Cs2Li4UO6 (P-3m1) by PBEsol => hole mass (harmonic mean over directions) 1.399 m_e
Ti3MoSi4 (Pmmm) by SOGGA => density of states within about 0.2 eV of the Fermi level 0.591 states/eV per atom
Mo3Co3Ag2 (Pmm2) by r2SCAN (remark: doubtful) => lowest optical phonon at the zone centre (negative if imaginary) 40.69 cm⁻¹
Ta4VFe (C2/m) by PBEsol => lowest optical phonon at the zone centre (negative if imaginary) 109.0 cm⁻¹
C13H6F3I2N (P212121), at 4 GPa by LDA => volume 10.8 Å³ per atom [experiment: C13H6F3I2N (P212121) at ambient pressure: volume = 13.91 Å³/atom (120 K, diffraction)]
KTaO3 (Pm-3m) by HSE06 => theoretical band gap 3.59 eV [experiment: band gap = 3.65 eV (perovskite, cubic, 77 K, second of two analyses, Faraday effect)]
neptunium tribromide (P6_3/m), +1.6% equibiaxial strain in (0001) by PBEsol => largest spin moment on one atom 3.772 μB, energy relative to the unstrained cell 1.485 meV/atom, mean in-plane stress, positive in tension 0.507 GPa
PdNi4Cu4In3 (P3m1), P = 3 GPa by HISS => density of states within about 0.4 eV of the Fermi level 0.297 states/eV per atom
PbGeSi4N8 (I-4), +4.5% shear deformation between [100] and [001] by r²SCANh => theoretical band gap 3.03 eV
Sr2CaNP (Imma) by PBEsol => volume 23.4 Å³ per atom
Cd3Zn2Se3Te2 (Cm), under uniaxial strain of -2.25% in the [100] direction by PBEsol => hole mass (harmonic mean over directions) 0.400 m_e, energy relative to the unstrained cell 2.747 meV/atom, uniaxial stress, positive in tension -1.355 GPa
WCo6 (I4/mmm) by PET-OMat-S (machine-learned potential) (remark: without LO-TO splitting) => top optical phonon 245 cm⁻¹